formula, symmetry, case, functional, remark, result, experiment
FeTi2Si2, P4/mbm, +1.5% biaxial strain in the (100) plane, r²SCAN, -, average DOS within approximately ±0.2 eV of the Fermi level 0.418 states/eV per atom; spin polarization P close to the Fermi level -16.81 %; maximum site-projected spin moment 2.304 Bohr magnetons, -
AgCu, "P4/mmm, no. 123", "-2.25% [110] uniaxial strain, lateral dimensions fixed", GGA-PBEsol, -, average DOS within approximately ±0.2 eV of the Fermi level 0.276 states/eV per atom; average Fermi velocity 10.19 10⁵ m/s; E_strain 4.196 meV/atom; applied uniaxial stress (σ > 0 for tension) -4.136 GPa, -
tetragonal SRO, "I4/mcm, no. 140", "under biaxial strain of +2.4% in the (100) plane, other dimensions fixed", r²SCAN, -, average DOS within approximately ±0.2 eV of the Fermi level 0.280 states/eV per atom; spin polarization P close to the Fermi level -70.80 %; maximum site-projected spin moment 1.514 Bohr magnetons; E_strain 16.63 meV/atom; mean in-plane stress σ_∥ (positive = tensile) 8.948 GPa, "unstrained SrRuO3 (Pnma): ordered moment = 1.4 μB (for Ru, neutron powder diffraction)"
In3GaN3Sb, "Amm2, no. 38", -, GGA-PBEsol, -, "average DOS within approximately ±0.2 eV of the Fermi level 0.124 states/eV per atom; Voigt–Reuss–Hill shear modulus 29.63 GPa; E_VRH 79.90 GPa; polycrystalline Poisson's ratio ν (Hill average) 0.348; speed of sound (longitudinal, polycrystalline) 4.421 km/s; polycrystalline transverse sound velocity 2.133 km/s", -
Ni2CuS6, "C2/m, no. 12", using the Ni2CuSe6 cell parameters, rVV10, -, average DOS within approximately ±0.2 eV of the Fermi level 0.458 states/eV per atom, -
In2GaSbN4, Amm2, -, HSE06, -, average DOS within approximately ±0.2 eV of the Fermi level 0.059 states/eV per atom, -
Ga2Mg5Bi, "I4/mmm, no. 139", (001) plane strained biaxially by +0.8%, GGA-PBEsol, -, average DOS within approximately ±0.2 eV of the Fermi level 0.413 states/eV per atom; E_strain 0.661 meV/atom; mean in-plane stress σ_∥ (positive = tensile) 0.583 GPa, -
RhPd4Zn5, "P4/mmm, no. 123", -, LDA, -, average DOS within approximately ±0.2 eV of the Fermi level 0.277 states/eV per atom, -
BaNpO3, Pm-3m, -, r²SCAN, doubtful, average DOS within approximately ±0.2 eV of the Fermi level 0.876 states/eV per atom; spin polarization P close to the Fermi level 100 %; Voigt–Reuss–Hill shear modulus 66.77 GPa; E_VRH 171.8 GPa; C11 234.7 GPa; C12 84.09 GPa, -
Nb3Si2, "P4/mbm, no. 127", (100) plane strained biaxially by +1.6%, GGA-PBEsol, -, average DOS within approximately ±0.2 eV of the Fermi level 0.685 states/eV per atom; E_strain 8.259 meV/atom; mean in-plane stress σ_∥ (positive = tensile) 5.669 GPa, -
CoNi3Ge2, "P4mm, no. 99", -, LDA, -, average DOS within approximately ±0.2 eV of the Fermi level 0.662 states/eV per atom, -
Ir8Fe, "I4/mmm, no. 139", -, GGA-PBEsol, -, average DOS within approximately ±0.2 eV of the Fermi level 0.929 states/eV per atom; spin polarization P close to the Fermi level 7.98 %; Voigt–Reuss–Hill shear modulus 226.9 GPa; E_VRH 561.1 GPa; C11 685.0 GPa; C12 143.8 GPa, -
BaIn4Bi2, "C2/m, no. 12", -, SG4, -, average DOS within approximately ±0.2 eV of the Fermi level 0.509 states/eV per atom, -
Co4CuAl5, "R-3m, no. 166", (0001) plane strained biaxially by +3%, v2-sregTM, -, average DOS within approximately ±0.2 eV of the Fermi level 0.628 states/eV per atom, -
Sc5Sb4O, "Immm, no. 71", -, r²SCAN, -, average DOS within approximately ±0.2 eV of the Fermi level 0.335 states/eV per atom, -
YTiCu6, "Pmm2, no. 25", -, HSE06, -, average DOS within approximately ±0.2 eV of the Fermi level 0.437 states/eV per atom, -
Sr2CdGeN, "P21/m, no. 11", (001) plane strained biaxially by -2%, r²SCAN, -, average DOS within approximately ±0.2 eV of the Fermi level 0.419 states/eV per atom; mean in-plane stress σ_∥ (positive = tensile) -2.167 GPa, -
AlBPSb, "Pm, no. 6", -, r²SCAN+rVV10, -, average DOS within approximately ±0.2 eV of the Fermi level 0.088 states/eV per atom, -
Sc4AsTe3, "Cmmm, no. 65", -, r²SCAN+rVV10, -, average DOS within approximately ±0.2 eV of the Fermi level 0.555 states/eV per atom, -
VRu3, "P63/mmc, no. 194", -, HSE06, -, average DOS within approximately ±0.2 eV of the Fermi level 1.068 states/eV per atom, -
NaAu2PO4, "I-42m, no. 121", -, r²SCAN, -, average DOS within approximately ±0.2 eV of the Fermi level 0.093 states/eV per atom, -
Ti3Co2Cu, "P4/mmm, no. 123", -, LDA, -, average DOS within approximately ±0.2 eV of the Fermi level 1.217 states/eV per atom, -
Ag3Au3O4, "R-3m, no. 166", uniaxial strain ∥ [0001]: +3.6%, GGA-PBEsol, -, average DOS within approximately ±0.2 eV of the Fermi level 0.715 states/eV per atom; E_strain 3.254 meV/atom; applied uniaxial stress (σ > 0 for tension) 1.904 GPa, -
ordered Ba0.5Sr0.5Ge2, "P2/m, no. 10", -, r²SCAN, -, average DOS within approximately ±0.2 eV of the Fermi level 0.086 states/eV per atom, -